DFT results

* C2 Cr1 Fe5 in P2₁/m, monoclinic: GGA-PBE ρ 7.86 g/cm³, formation energy ΔE_cp relative to the most competing phases 68 meV atom⁻¹, crystal binding energy relative to isolated atoms 5.51 eV per atom, Fermi-level density of states 0.87 per eV per atom
* Ca1 Ir1 Si1 in P4/nmm, tetragonal: r2SCAN+rVV10 average volume per atom 19.4 A^3/atom
* BaCrReO6 in P312: r2SCAN+U total magnetic moment per atom 0.00 Bohr magnetons per atom
* Cl3 Fe1 In1 in C2/c, monoclinic: r2SCAN+U+rVV10 total magnetic moment per atom 0.00 Bohr magnetons per atom
* Ac1 Pt1 Si1 in I4₁md, tetragonal: r2SCAN meta-GGA ρ 10.47 g/cm³, formation energy ΔE_cp relative to the most competing phases -60 meV atom⁻¹, crystal binding energy relative to isolated atoms 5.80 eV per atom, Fermi-level density of states 0.61 per eV per atom
* K6 Mg1 Si8 in R3̄c, rhombohedral: HSE06 hybrid DFT calculated smallest valence-to-conduction band separation at the same k-point 2.28 eV
* Sc3SiC4 in Immm, no spin: r2SCAN meta-GGA average volume per atom 11.1 A^3/atom
* O4 Pb2 Th1 Xe1 in P4/mmm, tetragonal: r2SCAN+rVV10 total magnetic moment per atom 0.00 Bohr magnetons per atom
* Cr4 O12 Tl3 in R3, rhombohedral: the learned potential PET-OMATPES, at its own relaxed structure and not DFT's V_0 (MLIP-relaxed structure) 16.35 A^3/atom, MLIP energy above competing phases (MLIP-relaxed structures) 52 meV atom⁻¹
* Li3FeH7 in P1: r2SCAN meta-GGA heat of formation -0.26 eV per atom
* Ba4 Cu2 Hg2 O9 in Pmmm, orthorhombic: r2SCAN meta-GGA heat of formation -1.70 eV per atom
* Al1 Cu1 P2 Se6 in R3, rhombohedral: HSE06 hybrid DFT calculated smallest valence-to-conduction band separation at the same k-point 2.35 eV
* Ce2 O6 Zr1 in P2₁/m, monoclinic: r2SCAN meta-GGA average volume per atom 12.7 A^3/atom
* Na1 O8 V4 in Pm, monoclinic: r2SCAN+U heat of formation -2.36 eV per atom
* GdHS in P-6m2: r2SCAN meta-GGA calculated VBM–CBM gap 2.06 eV
* Cl6 Rb1 Ta1 in C2/c, monoclinic: r2SCAN+rVV10 heat of formation -1.89 eV per atom [observed: Cl6 Rb1 Ta1 (phase not stated): formation enthalpy = -1363.9 kJ/mol (single crystal, 298 K)]
* Ba3 Cs4 Mg10 P10 in R3̄m, rhombohedral: LAK total magnetic moment per atom 0.00 Bohr magnetons per atom
* tellurobismuthite (Bi₂Te₃): r2SCAN+D4 average volume per atom 35.4 A^3/atom [observed: volume = 33.95 Å³/atom (diffraction)]
* F2 I1 K2 in I4/mmm, tetragonal: r2SCAN+rVV10 average volume per atom 23.4 A^3/atom
* C1 Mn3 Sb1 in R3̄m, rhombohedral: r2SCAN meta-GGA ρ 7.15 g/cm³, crystal binding energy relative to isolated atoms 4.06 eV per atom, Fermi-level density of states 0.495 per eV per atom
* KMo3Te3 in P63/m: r2SCAN meta-GGA average volume per atom 27.4 A^3/atom
* Chevrel phase EuMo₆S₈: r2SCAN meta-GGA total magnetic moment per atom 0.40 Bohr magnetons per atom
* Ba2Pt in P-3m1: r2SCAN meta-GGA bulk elastic modulus 15 GPa
* orthorhombic LaTiO3 in Pnma: r2SCAN+U average volume per atom 12.6 A^3/atom [observed: volume = 12.52 Å³/atom (diffraction)]